First-principles data

Pb2ZrTiO6 in Imm2, No. 44; GGA-PBE (remark: doubtful: the cell's symmetry or starting geometry may have kept it from a lower structure); theoretical direct band gap 2.728 eV
Rb4SeS4 in P-43m, No. 215, strained +4.5% in shear between [110] and [001]; GGA-PBE; theoretical direct band gap 1.464 eV
zinc-blende AlP in F-43m, No. 216; GW (G₀W₀@PBE); theoretical direct band gap 3.946 eV; vs experiment: smallest direct gap = 3.62 eV (zincblende, 300 K, excitonic gap, photoluminescence)
InOBr in Pmmn, No. 59; GW (G₀W₀@PBE); theoretical direct band gap 3.690 eV
calcite-type InBO3 in R-3c; GW (G₀W₀@PBE); theoretical direct band gap 4.876 eV
Sc5GaN6 in P2/m, No. 10; HSE03; theoretical direct band gap 1.108 eV
Sb3GaSe4Te2, freestanding sheet, under an in-plane biaxial strain of +1.5%; PBE0@PBE; theoretical direct band gap 1.411 eV
In2GaAlO6 in R3, No. 146; HSE06@PBE; theoretical direct band gap 3.554 eV
Y2SiGeO7 in Cm, No. 8; GGA-PBE; theoretical direct band gap 4.617 eV
TiO2 in Fm-3m, on the lattice of ZrO2; GW (G₀W₀@PBE); theoretical direct band gap 2.288 eV; vs experiment: unstrained TiO2 (anatase, I41/amd): smallest direct gap = 3.5 eV
ordered Zr0.5Hf0.5O2 in Pmmn, No. 59, lattice parameters set to ZrTiO4 values; r²SCAN; theoretical direct band gap 4.920 eV
ZnSnPAs in I2_12_12_1, No. 24; HSE06@PBE; theoretical direct band gap 0.845 eV
InI, freestanding sheet; GGA-PBEsol; theoretical direct band gap 1.895 eV
monoclinic YNbO4, +2.25% [001] uniaxial strain, lateral dimensions fixed; GGA-PBEsol; theoretical direct band gap 3.739 eV; vs experiment: unstrained YNbO4 (monoclinic fergusonite, C2/c): band gap = 4.55 eV (powder, UV-vis diffuse reflectance)
Ba4MgZnAs4 in I222, No. 23, -2.25% equibiaxial strain in (001), other strain components zero; HSE06@PBE (remark: doubtful: the step to a band edge, which was taken from another method's bands, may not hold here); theoretical direct band gap 1.314 eV
Li2TaNbO6 in C2, No. 5; GGA-PBE; theoretical direct band gap 3.815 eV
Hf2ZrS6, freestanding sheet; HSE; theoretical direct band gap 2.075 eV
GeSi3O8 in C2/m, +2.25% biaxial strain in the (010) plane; GW (G₀W₀@PBE); theoretical direct band gap 5.862 eV
GaAlN2 in P3m1, -1% uniaxial strain along [11-20]; GW (G₀W₀@PBEsol); theoretical direct band gap 4.292 eV
ZnGeO2 in Cmc2_1, No. 36, under an applied pressure of 4.5 GPa; HSE06@PBE; theoretical direct band gap 3.166 eV
Li2Nb4O11 in C2/m, No. 12, under an applied pressure of 9 GPa; HSE; theoretical direct band gap 4.037 eV
orthorhombic BaTiO3, under biaxial strain of -2.4% in the (001) plane; GW (G₀W₀@PBE); theoretical direct band gap 3.916 eV; vs experiment: unstrained BaTiO3 (tetragonal, P4mm): smallest direct gap = 3.13 eV (single crystal, 298 K, from k^2 extrapolation, optical absorption edge)
KTaO3 in Pm-3m, No. 221, +1.6% equibiaxial strain in (001), other strain components zero; GGA-PBE; theoretical direct band gap 2.759 eV; vs experiment: unstrained KTaO3 (Pm-3m): smallest direct gap = 4.15 eV (295 K, spectroscopic ellipsometry)
AlBN2 in P-6m2, No. 187, under an applied pressure of 2 GPa; HSE06@PBE; theoretical direct band gap 3.623 eV